Computed values

optB88-vdW predicts that Fe₂O₁₄P₄Pb in P-1 (remark: not the ground state) has a largest atomic spin magnetic moment of 4.075 μB. DFT (r2SCAN) gives Bi₂MnO₆Zn in R3 a largest atomic spin magnetic moment of 2.621 μB. DFT (PBEsol) gives NdS₂Tl (11-20) in R-3m (film thickness 4.1 Å) a largest atomic spin magnetic moment of 3.016 μB. HISS gives neutral V_H in a sheet of BrHIY (supercell size: 36 atoms) (remark: doubtful: differences from other cells or methods may come from unequal k-meshes, smearings or other settings) a largest atomic spin magnetic moment of 0.073 μB. DFT (PBEsol) gives a neutral Sb vacancy (4-fold site) in RbMg4Sb3 in P4/mmm (32-atom cell) a largest atomic spin magnetic moment of 0.068 μB. hybrid DFT (HSE06) predicts that F₆InMoZn in P312 has a largest atomic spin magnetic moment of 2.008 μB. vdW-DF2 gives Br₆CrCs₂Li in P-3m1 a largest atomic spin magnetic moment of 2.848 μB. hybrid DFT (HSE06) predicts that AlGd₃O in C222 has a largest atomic spin magnetic moment of 7.096 μB. DFT (r2SCAN) predicts that Zn substituting for Al in LiHfPtAl in F-43m (1 in 8) has a largest atomic spin magnetic moment of 0.095 μB. r2SCAN+rVV10 predicts that F₅SrTi in C2/c has a largest atomic spin magnetic moment of 0.757 μB. EV93 predicts that Li4NpO5 in I4/m has a largest atomic spin magnetic moment of 1.189 μB. DFT (r2SCAN) gives CoNa₃O₂ in P4₂/mnm a largest atomic spin magnetic moment of 1.739 μB. hybrid DFT (HSE06) gives FeINaO₆ (11-20) in P312 (film thickness 5.0 Å) a largest atomic spin magnetic moment of 3.164 μB. hybrid DFT (HSE06) predicts that Ba₂F₂Fe₂OSe₂ (100) in I4/mmm (film thickness 4.1 Å) has a largest atomic spin magnetic moment of 3.455 μB. B3LYP gives As_Cu in delafossite CuLaO₂ in R-3m (substituted fraction x = 1/8) (remark: doubtful: differences from other cells or methods may come from unequal k-meshes, smearings or other settings) a largest atomic spin magnetic moment of 0.497 μB. DFT (PBEsol) gives KNaO₅SmTa (100) in P4/nmm (film thickness 5.7 Å) a largest atomic spin magnetic moment of 4.897 μB. PBEsol+U+SOC gives LaFeF6 in Fm-3m a largest atomic spin magnetic moment of 4.447 μB and a maximum absolute local orbital moment of 0.010 μB. hybrid DFT (HSE06) predicts that Cl₄ErNa (001) in P2/c (film thickness 6.8 Å) has a largest atomic spin magnetic moment of 2.961 μB. BEEF-vdW predicts that CuZrI6 in C2 has a largest atomic spin magnetic moment of 0.285 μB. DFT (r2SCAN) gives AlCuF₆ (11-20) in R-3 (film thickness 4.8 Å) a largest atomic spin magnetic moment of 0.083 μB. DFT (PBEsol) gives Mg15PdC8 in F-43m (remark: doubtful) a largest atomic spin magnetic moment of 0.052 μB. DFT (PBEsol) gives holmium oxyfluoride (0001) in R-3m (film thickness 18.8 Å) a largest atomic spin magnetic moment of 3.865 μB. hybrid DFT (HSE06) gives Mn substituting for Mg (4-fold site) in Mg2Mo3O8 in P63mc (1 in 4) (remark: doubtful: this method may have relaxed the cell to another structure than the given one) a largest atomic spin magnetic moment of 4.169 μB. HSE03 gives Fe_Ca in infinite-layer CaCuO₂ (substituted fraction x = 1/8) a largest atomic spin magnetic moment of 4.143 μB. MS0 gives Sb substituting for Se in a sheet of In2S2Se (11.1% Sb) a largest atomic spin magnetic moment of 0.174 μB. SOGGA gives Cl₆Mn₂Pb (10-11) in P-31m (film thickness 12.4 Å) a largest atomic spin magnetic moment of 4.437 μB. SCAN+rVV10 predicts that vanadium diselenide in P-6m2 has a largest atomic spin magnetic moment of 1.141 μB. DFT (LDA) gives Heusler Fe₂SiTi (110) (film thickness 4.0 Å) a largest atomic spin magnetic moment of 0.894 μB. DFT (r2SCAN) gives CoHfRuSc in P4mm (remark: doubtful) a largest atomic spin magnetic moment of 1.167 μB. DFT (r2SCAN) predicts that neutral Co_Au in AuCoO₂ in P6₃/mmc (supercell size: 32 atoms) (remark: doubtful: the run may have ended in a false, metastable or unconverged electronic or spin state) has a largest atomic spin magnetic moment of 2.091 μB. DFT (PBEsol) predicts that Fe-langasite Fe₃NbO₁₄Si₂Sr₃ (remark: not the ground state) has a largest atomic spin magnetic moment of 3.708 μB. When Fe3NbO14Si2Sr3 (P321) is measured, the ordered moment is 3.87 μB (for Fe, 1.8 K, neutron powder diffraction). WC predicts that I₆Rb₂Ru in Fm-3m has a largest atomic spin magnetic moment of 1.286 μB.